KNa2LaI6 (space group R3) | DFT-PBEsol | cell volume per atom: 42.1 Å^3/atom
2H-elemental silicon, -1% biaxial strain in the (11-20) plane | DFT (LDA) | cell volume per atom: 19.5 Å^3/atom; vs lab value: unstrained Si (Fd-3m): volume = 20.02 Å³/atom (300 K, diffraction)
Ag4SiGeSe5S (space group Cm) | DFT-PBEsol | cell volume per atom: 23.8 Å^3/atom
IrAsTe (space group Pmn21), +1% biaxial strain in the (100) plane | optB86b-vdW | cell volume per atom: 21.2 Å^3/atom
SrCa2P2 (space group P-3m1) | DFT-PBEsol | cell volume per atom: 27.7 Å^3/atom
Zr2Cd (space group P63/mmc) | DFT-PBEsol | cell volume per atom: 21.3 Å^3/atom
ZrSi3C4 (space group P-4m2) | SevenNet-0 (machine-learned potential) | cell volume per atom: 11.8 Å^3/atom
PbSn4Te5 (space group R-3m) | DFT-r2SCAN | cell volume per atom: 32.9 Å^3/atom
CaZn2P2 (space group P-3m1), +1.5% biaxial strain in the (0001) plane | DFT-PBEsol | cell volume per atom: 18.9 Å^3/atom; vs lab value: unstrained CaZn2P2 (P-3m1): volume = 19.31 Å³/atom (diffraction)
YIn3GaN5 (space group R3m) | DFT-PBEsol | cell volume per atom: 15.1 Å^3/atom
MgGa2SnAs4 (space group I-42m) | DFT-PBEsol | cell volume per atom: 25.0 Å^3/atom
KBrF (space group I4/mmm) | AM05 | cell volume per atom: 24.7 Å^3/atom
TaAg2Cu3 (space group P4mm), at 16 GPa | HSEsol+SOC | cell volume per atom: 13.1 Å^3/atom
CdZn4S2Te3 (space group R3m) | r2SCAN+SOC | cell volume per atom: 26.1 Å^3/atom
B1 magnesium telluride, +4.5% biaxial strain in the (111) plane | DFT-PBEsol | cell volume per atom: 27.3 Å^3/atom; vs lab value: unstrained MgTe (P63mc): volume = 33.00 Å³/atom (diffraction)
LaAlSi (space group P-6m2) | DFT-r2SCAN | cell volume per atom: 23.1 Å^3/atom
beta-PbO2 (space group P42/mnm), -0.75% uniaxial strain along [100] | MACE-MPA-0 (machine-learned potential) | cell volume per atom: 14.8 Å^3/atom; vs lab value: unstrained PbO2 (P42/mnm): volume = 13.87 Å³/atom (diffraction)
W2SSe3 (space group P3m1) | rVV10 (remark: doubtful: it relaxed to a cell whose proportions differ from the given one's by over 8%) | cell volume per atom: 20.6 Å^3/atom
GaAlSTeSe (space group P1) | DFT (LDA) | cell volume per atom: 25.0 Å^3/atom
VAgGa (space group P4/nmm) | r2SCAN+SOC | cell volume per atom: 15.1 Å^3/atom
Y3Ni2Cu (space group P4/mmm) | DFT-PBEsol | cell volume per atom: 19.0 Å^3/atom
CaAg2Sn3 (space group P6/mmm) | HSEsol | cell volume per atom: 24.9 Å^3/atom
silver lanthanum double tungstate (space group I-4) | r2SCAN+rVV10 | cell volume per atom: 13.8 Å^3/atom
dimagnesium silicide (space group P-62m) | PET-MAD-S 1.6 (machine-learned potential) | cell volume per atom: 19.4 Å^3/atom; vs lab value: Mg2Si (Fm-3m): volume = 21.34 Å³/atom (diffraction)